Q: What does r²SCAN+rVV10 give for a neutral Zn$_{\mathrm{Mg}}$ center (site 2 of 2) in Mg$_2$Cd$_2$Zn$_3$O$_7$ (R3m, No. 160) (42 atoms/cell)?
A: The computed largest energy gap near the Fermi level is 0.642 eV and the computed E$_{gap}$ (HOMO-LUMO) is 0.642 eV.

Measurements on undoped CuCNS (P63mc) find a band gap of 3.6 eV.
Q: What does DFT-HSE06 give for a Co$_{\mathrm{Cu}}$ center in β-CuCNS (P6$_3$mc, No. 186) (sublattice concentration 1/8)?
A: The computed largest energy gap near the Fermi level is 2.975 eV, the computed E$_{gap}$ (HOMO-LUMO) is 2.975 eV, the total spin magnetic moment of the cell is 2 μB and the largest on-site spin moment is 1.852 μB.

Q: What does mBEEF give for a neutral Y$_{\mathrm{i}}$ center in Y$_8$C$_3$NS$_4$ (R-3m, No. 166) (32 atoms per supercell, pure elements as reference) (remark: doubtful: it includes the strain energy of another functional's geometry)?
A: The ΔE$_f$ is 6.60 eV.

Q: What does r²SCAN0 give for a Sb$_{\mathrm{Te}}$ center (next to 4 Hg) in Hg$_4$Zn$_2$Se$_3$Te$_3$ (Pm, No. 6) (sublattice concentration 1/6)?
A: The computed E$_{gap}$ (HOMO-LUMO) is 0.000 eV.

Q: What does PET-OMat-S (machine-learned potential) give for Al3B4N7 (R3m)?
A: The elastic stiffness coefficient c$_{44}$ is 142.0 GPa, the Voigt-Reuss-Hill Poisson ratio ν$_{VRH}$ is 0.234 and the empirically estimated Vickers hardness is 25.05 GPa.

Q: What does DFT-HSE06 give for SrYSb (I4/mmm)?
A: The N(E) within ~0.4 eV of E$_F$ is 0.749 states/eV per atom.

Task: estimate the DFT-r2SCAN result for a neutral Vac$_{\mathrm{C}}$ center in V$_2$CS (R-3m, No. 166) (28 atoms/cell).
Answer: N(E) within ~0.4 eV of E$_F$ 0.601 states/eV per atom

Q: What does DFT-PBEsol give for In substituting for Mn in B2 NiMn (Pm-3m) (1 in 16)?
A: The N(E) within ~0.4 eV of E$_F$ is 0.798 states/eV per atom, the spin polarization near the Fermi level is -38.89 %, the total spin magnetic moment of the cell is 63.93 μB and the largest on-site spin moment is 3.452 μB.